Computed values

formula & space group & system & expt. & method & remark & result \\
\hline
stannite-type Cu$_{2}$GeTe$_{4}$Zn & - & Cr substitutional on Zn, site fraction 1/4 & - & SevenNet-l3i5 (machine-learned potential) & - & ΔE$_{sub}$ 0.93 eV \\
NiSiZr(001) & P4/nmm, no. 129 & film 19.0 angstroms in thickness & - & hybrid DFT (HSE06) & - & work function Φ 3.11 eV \\
BaVRuO6 & P312 & - & - & r²SCAN+D3(BJ)-ATM & not the ground state; doubtful & conduction-band effective mass 1.39 m₀ \\
GeIr$_{2}$Pt$_{6}$Si$_{7}$ & Pm, no. 6 & neutral Pt monovacancy (site 3 of 6), 32-atom simulation cell, with respect to the elemental phases & - & DFT (r2SCAN) & - & E$_{f}$ 1.65 eV \\
CsGaHg$_{2}$Se$_{4}$ & I222, no. 23 & - & - & DFT (LDA) & doubtful: it includes the strain energy of another functional's geometry & enthalpy of formation -0.55 eV/atom \\
BaGa$_{3}$In$_{4}$ & P4/mmm, no. 123 & neutral antisite Ga on the In sublattice, 32-atom simulation cell, with respect to the elemental phases & - & BEEF-vdW & doubtful: it includes the strain energy of another functional's geometry & E$_{f}$ -0.21 eV \\
2H-AlP(11-20) & - & film 15.4 angstroms in thickness & - & DFT-PBEsol & - & electron affinity χ 3.94 eV \\
PtS$_{6}$Sn$_{2}$ & C2/m, no. 12 & - & - & r²SCAN+D3(BJ)+SOC & - & V/N 21.6 A^3/atom \\
HfO$_{6}$Pb$_{2}$Sn & R3, no. 146 & Al substitutional on Pb (site 1 of 2), site fraction 1/6 & - & DFT (r2SCAN) & - & ⟨d$_{NN}$⟩ (dopant site, 6-fold coordination) 1.991 Å; change in average atomic volume -2.601 % \\
mitrofanovite Pt$_{3}$Te$_{4}$(11-20) & R-3m, no. 166 & film 6.0 angstroms in thickness & bulk Pt3Te4 (trigonal layered mitrofanovite, R-3m): band gap = 0 eV (metallic, no gap) & DFT-PBEsol & - & calculated bandgap energy 0.00 eV \\
SbTh & - & (110) film, ~11 Å thick, outermost Th replaced by Ce & - & DFT-PBEsol & - & work function Φ 3.71 eV \\
GaIn$_{4}$Te$_{5}$ & Immm, no. 71 & - & - & PET-MAD-S 1.6 (machine-learned potential) & - & enthalpy of formation -0.37 eV/atom \\
Rh2Sn & Pnma & (001) surface, 8.0 Å film & - & hybrid DFT (HSE06) & - & work function Φ 4.56 eV \\
Mo$_{2}$Ta$_{2}$W$_{5}$ & Immm, no. 71 & - & - & MACE-MPA-0 (machine-learned potential) & - & polycrystalline shear modulus in the Voigt-Reuss-Hill approximation 132.2 GPa; E$_{Hill}$ 350.8 GPa; highest Γ-point phonon frequency of the simulation cell 239.0 cm⁻¹; mixing enthalpy with respect to I4/mmm W$_{5}$Mo$_{4}$ and I4/mmm W$_{5}$Ta$_{4}$ -65.85 meV per atom; Voigt-Reuss-Hill Poisson ratio ν$_{VRH}$ 0.327; polycrystalline longitudinal sound velocity 5.568 km/s \\
SrYSe2F & P4/nmm & (100) surface, 8.1 Å film & - & r²SCAN+D3(BJ)-ATM & - & electron affinity χ 3.55 eV \\
Ir2O2F3 & C2/c & (001) surface, 13.6 Å film & - & DFT (r2SCAN) & - & surface energy 1.64 J/m² \\
Ge$_{2}$Lu$_{2}$O$_{7}$ & C2/m, no. 12 & - & - & DFT (r2SCAN) & doubtful & hole eff. mass (directional harmonic avg.) 2.743 m₀ \\
Fe$_{5}$Si(110) & P4/mmm, no. 123 & film 7.9 angstroms in thickness & - & HSEsol & - & electronic DOS in a window of about ±0.2 eV centered on the Fermi energy 0.302 states/eV per atom; DOS spin polarization near E$_{F}$ -23.62 %; largest on-site spin moment 3.227 Bohr magnetons \\
PtFeO2 & - & (11-20) film, about 8 Å thick (on the ordered crystal's own axes), with Co for the outermost Fe & - & vdW-DF2 & - & work function Φ 4.79 eV \\
Au7CuAl2 & I4/mmm & neutral Al vacancy, 30-atom cell & - & BEEF-vdW & - & electronic DOS in a window of about ±0.4 eV centered on the Fermi energy 0.320 states/eV per atom \\
TaPtCuZn & F-43m & (110) surface, 13.0 Å film & - & OFR2 & - & calculated bandgap energy 0.00 eV \\
Ge$_{2}$SbTe$_{4}$(110) & C2/m, no. 12 & film 3.9 angstroms in thickness & - & hybrid DFT (HSE06) & doubtful: it includes the strain energy of another functional's geometry & surface energy 0.18 J/m² \\
Na2ZrCl6 & R-3 & sheet, 3 layers & - & MS-PBEl & doubtful & conduction-band effective mass 2.86 m₀ \\
SiTe$_{3}$Y & - & neutral Y monovacancy in a sheet, periodic cell with 40 atoms & - & hybrid DFT (HSE06) & - & E$_{vac}$ − E$_{VBM}$ 5.89 eV \\
CdPb$_{3}$SeTe$_{3}$ & Pmmm, no. 47 & neutral antisite Pb on the Te sublattice (site 1 of 2), 32-atom simulation cell, with respect to the elemental phases & - & DFT (LDA) & doubtful: it includes the strain energy of another functional's geometry & E$_{f}$ 1.71 eV \\
Au$_{3}$BaGe & I4mm, no. 107 & - & - & DFT-PBEsol & - & V/N 22.7 A^3/atom \\
CdMgS$_{2}$(010) & Pmc2$_{1}$, no. 26 & film 7.0 angstroms in thickness & - & hybrid DFT (HSE06) & - & electron affinity χ 3.56 eV \\
N$_{2}$Zr$_{3}$ & Immm, no. 71 & - & - & DFT-PBEsol & without LO-TO splitting & highest-frequency Γ mode without LO–TO splitting 534 cm⁻¹ \\
CTi$_{2}$V & P6$_{3}$/mmc, no. 194 & - & - & vdW-DF3-opt2 & doubtful: it includes the strain energy of another functional's geometry & enthalpy of formation -0.35 eV/atom \\
Nb$_{3}$Pt$_{2}$Ta$_{3}$(10-10) & R32, no. 155 & film 4.2 angstroms in thickness & - & DFT (r2SCAN) & - & electronic DOS in a window of about ±0.2 eV centered on the Fermi energy 0.949 states/eV per atom \\
MoN & P3m1 & Re substituting for Mo, 1 in 18 & - & r²SCAN+SOC & - & electronic DOS in a window of about ±0.4 eV centered on the Fermi energy 0.538 states/eV per atom \\
GeO$_{8}$Ti$_{3}$ & Cmmm, no. 65 & neutral O monovacancy (site 2 of 3), periodic cell with 24 atoms & - & DFT (r2SCAN) & - & mean outward relaxation of the nearest neighbours around the defect 0.306 Å; max. displacement of host atoms 0.402 Å \\